DFT results

HfZrC in Pmn21 by HSE06 hybrid DFT => mean atomic volume 17 A^3/atom
L12 TiRh3, +3% axial strain in the [111] direction by HSE06 hybrid DFT => mean atomic volume 14 A^3/atom [measured: unstrained TiRh3 (Pm-3m): volume = 13.96 Å³/atom (diffraction)]
Ta2AlGaB2 in Pm by RPA@r2SCAN => TaAlB–TaGaB mixing energy (Cmcm endmembers as reference) -4.246 meV atom⁻¹
Ta2HfMoP4 in Pmm2, orthorhombic by r2SCAN meta-GGA => mean atomic volume 16 A^3/atom
MgAg2GeO4 in I-4, tetragonal by DFT (PBEsol) (remark: doubtful: the cell is unstable against strain in DFT) => elastic constant C11 94.01 GPa, elastic constant C12 138.7 GPa, elastic constant C13 92.81 GPa, elastic constant C33 111.7 GPa, elastic constant C44 -22.20 GPa
ScIrRhGa in F-43m, cubic by BEEF-vdW => lowest ω_opt(Γ) (< 0 if imaginary) 152.9 cm^-1
Sr3CeHg4 in Im-3m, cubic by DFT (PBEsol) => net spin moment 0.1 μB per atom
In3AlNAs3 in Cm by DFT (PBEsol) => mean atomic volume 23 A^3/atom
CF5NS2 in P-1, at 3 GPa by MACE-MPA-0+D3(BJ) (machine-learned potential) (remark: without LO-TO splitting) => highest Γ-point phonon frequency 1905 cm^-1
SrAg2GeS4 in I222, orthorhombic by PET-OMat-S (machine-learned potential) => formation energy per atom -0.7 eV atom⁻¹
GaSc3AlN5 in P1 by r2SCAN meta-GGA => formation energy per atom -1.5 eV atom⁻¹
SrMgAg2Si2 in C2/m, monoclinic by rev-vdW-DF2 => density of states N(E) averaged over approximately E_F ± 0.4 eV 0.403 states/eV per atom
HfSeS in P2/m, monoclinic by rVV10 => mean atomic volume 24 A^3/atom
NaLiH4O2BrI in Pm, monoclinic by MACE-MPA-0 (machine-learned potential) => mean atomic volume 17 A^3/atom
BaTiNb2O8 in P-3m1, trigonal, +3% axial strain in the [11-20] direction by rev-vdW-DF2 => E(ε) − E(0) 3.746 meV atom⁻¹, uniaxial stress σ (positive in tension) 2.423 GPa
Ir2PtCuAl2 in C2, monoclinic by r2SCAN meta-GGA => unit cell dimension a 8.413 Å, unit-cell edge length b 4.833 Å, unit-cell edge length c 4.928 Å, density 13.94 g/cc, mean nearest-neighbour distance 2.574 Å, lattice angle β of the conventional cell 124.0 deg
L12 Au3Cu, +2% biaxial strain parallel to (110) by WC (remark: doubtful: the k-mesh, or the interpolation on it, may be too coarse) => density of states N(E) averaged over approximately E_F ± 0.2 eV 0.332 states/eV per atom, ⟨v_F⟩ 8.352 10⁵ m/s
Ga6P5As in Pmm2 by DFT (PBEsol) (remark: without LO-TO splitting) => highest Γ-point phonon frequency 382 cm^-1
BaGaSi in Pmmm, orthorhombic by rVV10 (remark: doubtful: it includes the strain energy of another functional's geometry) => formation energy per atom -0.5 eV atom⁻¹
KGaSiS4 in I-4, tetragonal by vdW-DF2 => calculated E_g (direct) 2.711 eV
Bi3InSe3Te3 in R3m by GFN1-xTB (tight binding) => isotropic shear modulus μ (Hill approximation) 12.32 GPa, E_Hill 33.38 GPa, elastic constant C11 74.57 GPa, elastic constant C12 30.47 GPa, elastic constant C13 27.20 GPa, elastic constant C33 41.49 GPa
CaLa2Co2 in P2/m, monoclinic by HSEsol (remark: doubtful: this method may have relaxed the cell to another structure than the given one) => mean atomic volume 26 A^3/atom
carbon ditelluride (CTe2) in Pa-3, cubic, pressurized to 1.5 GPa by r2SCAN+D3(BJ) (remark: without LO-TO splitting) => highest Γ-point phonon frequency 1113 cm^-1
NbZn2Si in P4/mmm by DFT (PBEsol) => formation energy per atom -0.2 eV atom⁻¹
InGaNSb in Pm, monoclinic by TM (remark: doubtful) => density of states N(E) averaged over approximately E_F ± 0.2 eV 0.198 states/eV per atom
Ag4HF3 in Pm-3m, cubic by r2SCAN meta-GGA (remark: without LO-TO splitting) => highest Γ-point phonon frequency 297 cm^-1
CoPdNi4 in F-43m, cubic by vdW-DF-cx => mean atomic volume 12 A^3/atom
BaLuO6I in P312, +1% biaxial strain in the (0001) plane by BLYP => calculated E_g (direct) 1.098 eV
SrP2O6 in P-31m by r2SCAN+D4 => mean atomic volume 11 A^3/atom [measured: SrP2O6 (P21/c): volume = 13.76 Å³/atom (diffraction)]
MgSb4O8 in P-1, triclinic by r2SCAN meta-GGA (remark: doubtful) => m_h* (harmonic average over directions) 1.958 m₀
Sr4P2BrI in R-3m, rhombohedral by PET-OMat-S (machine-learned potential) => mean atomic volume 34 A^3/atom
CdS in P63mc by optB88-vdW => calculated E_g (direct) 1.042 eV [measured: CdS (sphalerite, F-43m): band gap = 2.4 eV]